1. Ti2AlN MAX phase: r2SCAN, Reuss's bound at 300 K bulk elastic modulus 161 GPa [experiment: bulk modulus = 169 GPa (powder, synchrotron X-ray diffraction in a diamond anvil cell to about 50 GPa)]
2. chalcopyrite CuGaSe2 (I-42d, tetragonal): vdW-DF-cx a 5.604 Å, c 11.123 Å [experiment: a = 5.618, c = 11.01 Å (chalcopyrite, 298 K)]
3. Ga4SnSe7 (Pc, monoclinic): r2SCANh a 7.635 Å, unit cell dimension b 6.737 Å, c 13.134 Å, lattice parameter β 106.43 degrees [experiment: a = 7.577, b = 6.666, c = 13.023 Å (293 K, X-ray diffraction, on the paper's own axes)]
4. 1T-TiSe2: DFT (r2SCAN) a 3.562 Å, c 6.311 Å [experiment: a = 3.54, c = 6.01 Å (1T)]